DFT results

| compound | space group | system | measured | functional | result |
|---|---|---|---|---|---|
| FeB-type TiSi | - | - | a = 6.55, b = 3.64, c = 4.99 Å (published cell of synthetic TiSi, on the paper's own axes), density 4.34 g/cm³ (orthorhombic, printed as specific gravity) | PBEsol | lattice parameter along the a axis 6.456 Å; b 3.620 Å; cell length c 4.962 Å; mass per unit volume 4.351 g cm⁻³; average nearest-neighbor distance ⟨dNN⟩ 2.467 Å; minimum interatomic distance 2.390 Å |
| Li3Ag3Sn2 | Pmmm | Au substituting for Li (next to 6 Ag, 2 Li and 4 Sn), 1 in 12 | - | PBEsol | lattice parameter along the a axis 4.134 Å; b 4.197 Å; cell length c 8.065 Å; ⟨d⟩ from the doped site to its 12 NNs 2.919 Å; relative variation of the volume per atom 0.153 % |
| InGa2P3 | Cm, no. 8 | point defect Zn_Ga (site 1 of 4), with 12.5% zinc | - | PBEsol | lattice parameter along the a axis 14.65 Å; b 3.893 Å; cell length c 9.463 Å; ⟨d⟩ from the doped site to its 4 NNs 2.353 Å; relative variation of the volume per atom -0.514 % |
| TiW | P2_1/m, no. 11 | - | - | PBE | lattice parameter along the a axis 2.774 Å; b 4.507 Å; cell length c 5.295 Å; mass per unit volume 11.83 g cm⁻³; average nearest-neighbor distance ⟨dNN⟩ 2.725 Å; conventional unit cell angle β 100.7 degrees |
| Sn2S3Se | P3m1 | Br substituting for S (site 2 of 3), under -1% of biaxial strain in the (0001) plane, 16.7% Br | - | PBE+D3(BJ) | lattice parameter along the a axis 3.669 Å; cell length c 12.11 Å; ⟨d⟩ from the doped site to its 3 NNs 2.929 Å; relative variation of the volume per atom 2.763 % |
| MnCo3PtNi3 | P-4m2, no. 115 | - | - | PBEsol | lattice parameter along the a axis 3.548 Å; cell length c 7.119 Å; mass per unit volume 11.17 g cm⁻³; average nearest-neighbor distance ⟨dNN⟩ 2.487 Å; mean interatomic distance between manganese and its 12 nearest neighbouring atoms 2.490 Å |
| InBNSb | P3m1 | Si substituting for B, 1 in 9 | - | PBEsol | lattice parameter along the a axis 3.641 Å; cell length c 6.136 Å; average distance from the dopant site to its nearest neighbor 1.765 Å; relative variation of the volume per atom 2.769 % |
| Al4SeS3 | P3m1, no. 156 | point defect P_Se, site fraction 1/4 | - | PBE+D3(BJ) | lattice parameter along the a axis 3.602 Å; cell length c 15.71 Å; ⟨d⟩ from the doped site to its 3 NNs 2.286 Å; relative variation of the volume per atom -0.375 % |